First-principles data

1. wurtzite MgSe in P63mc: GGA-PBEsol average volume per atom 26.1 Å³ per atom
2. GeHf2O6 in C222, +1.5% biaxial strain in the (100) plane: PET-OMat-S (machine-learned potential) average volume per atom 22.4 Å³ per atom
3. fcc Cu: r²SCAN average volume per atom 11.5 Å³ per atom [observed: volume = 11.60 Å³/atom (diffraction)]
4. rhombohedral ordered Ge0.5Sn0.5N in R-3m: r2SCAN+rVV10 average volume per atom 12.8 Å³ per atom
5. 1T-PtSe2 in P-3m1, pressure: 1.5 GPa: PBE+D3(BJ) average volume per atom 19.3 Å³ per atom [observed: PtSe2 (P-3m1) at ambient pressure: volume = 20.18 Å³/atom (diffraction)]
6. monoclinic ordered Sn0.5Ge0.5Te in Cm: r²SCAN average volume per atom 30.5 Å³ per atom
7. Ag12Sn3Sb in Pmm2, +1.6% uniaxial strain along [001]: PET-OMat-S (machine-learned potential) average volume per atom 19.6 Å³ per atom
8. tetragonal CsLiCoF4 in P4/mmm: GGA-PBE average volume per atom 17.0 Å³ per atom
9. SiGe11 in P3m1: PET-OMat-S (machine-learned potential) average volume per atom 23.6 Å³ per atom
10. hexagonal ordered W0.5Mo0.5Te2 in P-6m2: rev-vdW-DF2 average volume per atom 25.4 Å³ per atom
11. In5P2Sb3 in R3m, -0.75% biaxial strain in the (11-20) plane: PET-MAD-S 1.6+D3(BJ) (machine-learned potential) average volume per atom 30.3 Å³ per atom
12. hexagonal ordered Mo0.5W0.5STe in P-6m2, (0001) plane strained biaxially by +0.75%: MACE-MPA-0+D3(BJ) (machine-learned potential) average volume per atom 21.1 Å³ per atom
13. rhombohedral MgGeN2 in R3m, (0001) plane strained biaxially by +0.75%: GGA-PBEsol average volume per atom 12.1 Å³ per atom
14. orthorhombic ordered Si0.5Ge0.5 in Pmna: Tersoff (force field) average volume per atom 21.3 Å³ per atom
15. cubic Ba2BiTaO6 in Fm-3m: GGA-PBE average volume per atom 16.5 Å³ per atom
16. AlB2-type HfB2 in P6/mmm, uniaxial strain ε = -0.8% along [0001]: optB88-vdW average volume per atom 9.9 Å³ per atom [observed: unstrained HfB2 (P6/mmm): volume = 9.90 Å³/atom (diffraction)]
17. trigonal ordered Cd0.75Zn0.25Te in P3m1: GGA-PBE average volume per atom 34.6 Å³ per atom
18. DyAl in Pm-3m: PBEsol+U average volume per atom 24.3 Å³ per atom
19. trigonal In3GaAl2N6 in P3m1, uniaxial strain ε = -2% along [0001]: MACE-MPA-0+D3(BJ) (machine-learned potential) average volume per atom 13.0 Å³ per atom
20. tetragonal Nb2N2O in I4/mmm, pressure: 4.5 GPa: GGA-PBEsol average volume per atom 15.4 Å³ per atom
21. tetragonal CaMnSb2 in I4/mmm, pressure: 8 GPa: r²SCAN average volume per atom 22.7 Å³ per atom
22. MoRh9 in P-6m2: GFN1-xTB (tight binding) average volume per atom 14.9 Å³ per atom
23. monoclinic NiPt3Si4 in Pm, (001) plane strained biaxially by +1.2%: GGA-PBE average volume per atom 14.8 Å³ per atom
24. hexagonal Ba3Ir2MnO9 in P63/mmc: PBE+U average volume per atom 14.3 Å³ per atom